FeNi2 (space group C2/m); r2SCAN with spin–orbit coupling; net spin magnetization 1.55 T; vs measured: FeNi2 (alloy, Fm-3m): saturation moment per atom = 1.444 μB (2 K, SQUID)
Zr4VFe5 (space group P4/mmm); r2SCAN with spin–orbit coupling; net spin magnetization 0.18 T
V4CrCo (space group P4/mmm); r2SCAN with spin–orbit coupling; net spin magnetization 0.11 T
MnFeCoSb (space group F-43m); r2SCAN with spin–orbit coupling; net spin magnetization 1.13 T
Ni2CuAl (space group Fm-3m); r2SCAN with spin–orbit coupling; net spin magnetization 0.10 T
NiV2S4 (space group Fd-3m); r2SCAN with spin–orbit coupling; net spin magnetization 0.20 T
antiperovskite Co3CuN; r2SCAN with spin–orbit coupling; net spin magnetization 1.11 T
eta-Nb3Fe3N; r2SCAN with spin–orbit coupling; net spin magnetization 0.87 T
Co2VSi (space group Fm-3m); r2SCAN with spin–orbit coupling; net spin magnetization 0.78 T
MoFe5 (space group F-43m); r2SCAN with spin–orbit coupling; net spin magnetization 1.78 T
Ti3In (space group Pm-3m); r2SCAN with spin–orbit coupling; net spin magnetization 0.73 T
NbFe4Zn (space group F-43m); r2SCAN with spin–orbit coupling; net spin magnetization 1.09 T